Crystal  Space group  Functional  Remark  Result  experiment
TaNbWOs  Pnma  PBE  -  net magnetic moment μ 0.00 Bohr magnetons per atom  -
cubic Ba1 K1 Sb1  F-43m  r2SCAN  -  net magnetic moment μ 0.00 Bohr magnetons per atom  -
cubic Cr1 Cu1 Te2  Fd-3m  r2SCAN  -  largest local moment 3.40 Bohr magnetons; spontaneous magnetization 0.42 T; absolute spin polarisation at the Fermi level 30 %; energy of the lowest non-ferromagnetic order relative to the ferromagnetic state 43 meV per magnetic atom  -
K2MgSbI  Pmmn  optB86b-vdW  the crystal is unstable  reaction energy for release of solid iodine 2.80 eV per I atom  -
CoTeO4  I41md  HSE06  -  theoretical smallest direct gap 0.62 eV; crystallographic density Dx 6.27 g/cc  CoTeO4 (dirutile-type monoclinic, P21/c): band gap = 2.42 eV (optical absorption spectroscopy)
NiAs-type BaO  P6_3/mmc  r2SCAN  -  electronic part of the relative permittivity at the r²SCAN level 4.19  BaO (Fm-3m): electronic permittivity = 4 (square of refractive index)
monoclinic Fe1 O4 Rb1 Si1  Cm  r2SCAN+U  -  theoretical energy gap 3.36 eV  -
KPa(BO3)2  R-3  r2SCAN+rVV10  -  crystallographic density Dx 4.63 g/cc; energy of cohesion 6.76 eV per atom  -
cubic Be4 Co1 Re1  F-43m  PBE  -  theoretical energy gap 0.00 eV  -
La2Co7  R-3m  r2SCAN  -  E_form 0.06 eV per atom  -
Sr2CrRuO6  R-3  r2SCAN+U+rVV10  -  net magnetic moment μ 0.00 Bohr magnetons per atom  -
K2Mn(SeO3)2  R-3m  r2SCAN+U  -  net magnetic moment μ 0.00 Bohr magnetons per atom  -
MgMnGe2O6  C2/c  r2SCAN+U  -  atomic volume 11.4 Å³/atom  -
rhombohedral Cu2 S1  R-3m  r2SCAN+rVV10  -  theoretical energy gap 0.00 eV  Cu2 S1 (phase not stated): band gap = 1.2 eV
trigonal Al1 Cl1 Ge1 Sr1  P3m1  HSE06  -  E_form -1.08 eV per atom  -
monoclinic Na3 Se4 Ta1  P2_1  r2SCAN+rVV10  -  modulus of rigidity 7.9 GPa; Young's modulus (Y) 20.6 GPa  -